First-principles data

According to TASK, Cd7S2Se3Te2 in R3m, #160 has a calculated smallest direct gap of 1.226 eV.
At the hybrid DFT (HSE06) level, Cu2ZnSiS4 in Pc (+2% uniaxial strain along [100]) shows a calculated smallest direct gap of 2.942 eV, an E_strain of 3.041 meV/atom and a uniaxial tensile stress (negative in compression) of 2.661 GPa. In the lab, unstrained Cu2ZnSiS4 (wurtz-stannite, Pmn21) shows a smallest direct gap of 3.39 eV (single crystal, E perpendicular to c, extrapolated to 0 K, piezoreflectance).
At the hybrid DFT (HSE06) level, CaZnF4 in I41/a, #88 shows a calculated smallest direct gap of 7.757 eV.
At the DFT (PBEsol) level, BaCdO2 in R-3m shows a calculated smallest direct gap of 2.280 eV.
According to B3LYP, WSSe in R3m, #160 ((0001) biaxial strain, ε = +1.5%) has a calculated smallest direct gap of 2.462 eV. Measurements on WSSe (alloy, P63/mmc) find an optical gap of 1.77 eV (1 layer, micro-photoluminescence peak).
According to HSE06+D3(BJ), Sn2PtS3Se3 in P3m1, #156 (uniaxial strain ε = +2.4% along [0001]) has a calculated smallest direct gap of 1.966 eV, an E_strain of 1.154 meV/atom and a uniaxial tensile stress (negative in compression) of 0.711 GPa.
According to DD-r2SCANH, Cs2Ti2O5 in C2/m has a calculated smallest direct gap of 6.533 eV.
At the DFT (PBEsol) level, Mg2HfZrN4 in P2/m, #10 shows a calculated smallest direct gap of 1.095 eV.
According to hybrid DFT (HSE06), antiperovskite Mg3NP has a calculated smallest direct gap of 2.512 eV.
According to vdW-DF-cx, GaBNP in P3m1, #156 (at a pressure of 2 GPa) has a calculated smallest direct gap of 0.522 eV.
According to hybrid DFT (HSE06), MgC2 in P42/mnm, #136 ((110) biaxial strain, ε = +1.6%) has a calculated smallest direct gap of 4.118 eV.
According to DD-r2SCANH, SrIn2O4 in Pnma, #62 has a calculated smallest direct gap of 4.563 eV. Experiment gives it an optical gap of 3.8 eV (from a Tauc plot, at an unstated temperature, by diffuse reflectance, on a powder).